First-principles data

W2IrAg in Pmm2, at 3 GPa | optB86b-vdW | atomic volume: 15.3 Å³/atom
η-AuSn4 in Ccce, -2.25% biaxial strain parallel to (001) | PBE+D3(BJ) | atomic volume: 24.6 Å³/atom [experimental value: unstrained AuSn4 (Aea2): volume = 24.84 Å³/atom (diffraction)]
SiC in R-3m | GFN1-xTB (tight binding) | atomic volume: 12.1 Å³/atom [experimental value: SiC (R3m): volume = 10.33 Å³/atom (diffraction)]
Ta3Si5 in P4/mmm, at 10 GPa | DFT (r2SCAN) | atomic volume: 14.1 Å³/atom